Computed values

At the GW (G0W0@LDA) level, Rb3Cl2Br (No. 187) (uniaxially strained by +2.4% along [0001]) shows a calculated lowest direct bandgap of 6.662 eV. According to DFT-PBEsol, cupric sulfide (No. 216) (remark: without LO-TO splitting) has a maximum zone-center phonon frequency (no LO-TO splitting) of 284 1/cm. In the lab, CuS (hexagonal, P63/mmc) shows a highest zone-centre phonon of 474 cm⁻¹ (film, Raman spectroscopy). At the DFT-r2SCAN level, rutile tungsten dioxide shows a DOS near E_F (about ±0.2 eV) of 0.282 states/eV per atom. At the DFT-PBEsol level, ordered CdMnP0.5As0.5 (No. 99) shows a calculated energy band gap of 0.00 eV. According to DFT-PBE, La4S5O (No. 8) has a calculated lowest direct bandgap of 2.426 eV. At the rev-vdW-DF2 level, MoSn2S3Se3 (P3m1) shows an enthalpy of formation of -0.39 eV per atom. According to MACE-MPA-0 (machine-learned potential), Sc2Hf3C4P (R3m) has a lowest zone-center optical phonon frequency (negative if imaginary) of 67.28 1/cm. According to DFT-PBE, a nanosheet of SnSSe has an ionization potential (IP) of 6.20 eV. At the GW (G0W0@PBE) level, carbon (No. 148) shows a calculated energy band gap of 4.61 eV. Experiment gives C (diamond, Fd-3m) a band gap of 5.48 eV (0 K). At the DFT-r2SCAN level, Mg2STe (P4/mmm) shows an average electron effective mass of 0.28 m0. At the DFT (LDA) level, ordered FeHf0.5Ti0.5O3 (No. 146) (under an applied pressure of 3 GPa) shows a volumetric change of -5.206 %. According to DFT (LDA), Al2PBr (No. 166) (under an applied pressure of 1 GPa) has an atomic volume of 19.3 Å^3/atom. At the HSE06@PBE level, MgCd2Zn3O6 (No. 8) (under an applied pressure of 10 GPa) shows a calculated energy band gap of 2.21 eV. According to DFT-PBE, cuprite (dicopper oxide) ((001) in-plane biaxial strain of +4.5%) has an atomic volume of 13.4 Å^3/atom. Experiment gives unstrained Cu2O (Pn-3m) a volume of 12.97 Å³/atom (diffraction). According to DFT-PBE, Hf3CN2 (No. 164) ((0001) in-plane biaxial strain of +1.6%) has a DOS near E_F (about ±0.2 eV) of 0.278 states/eV per atom, a ΔE vs. the undeformed cell of 9.666 meV per atom and an average in-plane stress (tensile positive) of 7.994 GPa. According to SCAN, hexagonal rhenium diboride has a DOS near E_F (about ±0.2 eV) of 0.193 states/eV per atom.